[r2SCAN+rVV10] manganese iron rhodium chloride (MnFeRhCl6) (space group P21212): volume = 20.6 Å³ per atom
[PBE0] cesium lithium gallium fluoride (Cs2LiGaF6) (space group P-3m1): volume = 17.6 Å³ per atom [lab value: volume 17.20 Å³/atom (diffraction)]
[PBE] lithium manganese chromium chloride (LiMnCrCl6) (space group R3): volume = 21.9 Å³ per atom
[r2SCAN] intermetallic NbMo3 (space group Immm): volume = 16.2 Å³ per atom
[r2SCAN] β-CoO2H: volume = 7.6 Å³ per atom [lab value: CoO2H (P63/mmc): volume 7.77 Å³/atom (diffraction)]
[r2SCAN+rVV10] NHCl (space group P2): volume = 15.8 Å³ per atom
[HSE06] titanium oxide (TiO2) (space group Fd-3m): volume = 23.9 Å³ per atom [lab value: TiO2 (P42/mnm): volume 10.41 Å³/atom (diffraction)]
[r2SCAN] intermetallic LuZrBi (space group I4/mmm): volume = 25.6 Å³ per atom